Q: What does SevenNet-l3i5 (machine-learned potential) give for Ga4AlAsP3Sb (Cm)?
A: The volume per atom is 22.9 Å³ per atom.

Task: estimate the DFT (PBEsol) result for SnSe$_{2}$ (stannic selenide) (No. 43).
Answer: volume per atom 30.3 Å³ per atom
As measured, SnSe2 (P-3m1) has a volume of 25.64 Å³/atom (diffraction).

Task: estimate the DFT (PBE) result for Ag$_{8}$YCs (No. 12).
Answer: volume per atom 28.2 Å³ per atom

Q: What does DFT (LDA) give for anatase-type zirconium(IV) oxide (No. 141)?
A: The volume per atom is 13.7 Å³ per atom.
In experiments on ZrO2 (P21/c), the volume is 11.88 Å³/atom (diffraction).

Task: estimate the DFT (PBEsol) result for SnGeSi (No. 156).
Answer: volume per atom 25.6 Å³ per atom

Task: estimate the DFT (r2SCAN) result for InAlNb$_{6}$ (No. 200).
Answer: volume per atom 18.0 Å³ per atom

Q: What does SevenNet-l3i5+D3(BJ) (machine-learned potential) give for KF (Fm-3m)?
A: The volume per atom is 19.1 Å³ per atom.
When it is measured, the volume is 19.11 Å³/atom (diffraction).

Q: What does PET-MAD-S 1.6 (machine-learned potential) give for AuAg$_{3}$Mg$_{4}$ (No. 229)?
A: The volume per atom is 17.7 Å³ per atom.

Q: What does DFT (PBE) give for AlB2-type zirconium boride?
A: The volume per atom is 10.3 Å³ per atom.
In the lab, it shows a volume of 10.18 Å³/atom (diffraction).

Q: What does vdW-DF-cx give for LaI3 (R-3)?
A: The volume per atom is 46.2 Å³ per atom.

Q: What does DFT (PBEsol) give for ReWMo2P4As4 (P1)?
A: The volume per atom is 15.5 Å³ per atom.

Q: What does DFT (PBE) give for Pd$_{2}$GeSi (No. 4)?
A: The volume per atom is 15.8 Å³ per atom.

Task: estimate the DFT (PBE) result for GeSi3 (P2/m).
Answer: volume per atom 21.2 Å³ per atom

Q: What does SevenNet-l3i5+D3(BJ) (machine-learned potential) give for ZrHfS$_{2}$Se$_{2}$ (No. 8)?
A: The volume per atom is 23.2 Å³ per atom.

Task: estimate the DFT (PBEsol) result for Sn$_{3}$C$_{2}$Ge (No. 156).
Answer: volume per atom 19.6 Å³ per atom

Q: What does DFT (PBEsol) give for InGa2AlAs2N2 (Cm)?
A: The volume per atom is 17.4 Å³ per atom.

Task: estimate the DFT (PBE) result for Hg$_{2}$Cd$_{2}$S$_{3}$Se (No. 25).
Answer: volume per atom 27.4 Å³ per atom

Q: What does DFT (PBEsol) give for WNbSi$_{4}$ (No. 12)?
A: The volume per atom is 13.9 Å³ per atom.

Q: What does PET-OMAD-S (machine-learned potential) give for Cu$_{2}$RhZr$_{3}$ (No. 65)?
A: The volume per atom is 16.9 Å³ per atom.

Task: estimate the SevenNet-0 (machine-learned potential) result for Ta$_{2}$SnCaO$_{7}$ (No. 74).
Answer: volume per atom 13.7 Å³ per atom

Task: estimate the RPBE result for GeSe$_{2}$O$_{6}$ (No. 14).
Answer: volume per atom 15.4 Å³ per atom

Task: estimate the SevenNet-l3i5 (machine-learned potential) result for MgZnO2 (Pmc21).
Answer: volume per atom 12.3 Å³ per atom

Task: estimate the DFT (PBEsol) result for Mg2ZnCdTe4 (Pm).
Answer: volume per atom 32.1 Å³ per atom

Task: estimate the SevenNet-l3i5 (machine-learned potential) result for AgMg$_{2}$Li (No. 225).
Answer: volume per atom 18.7 Å³ per atom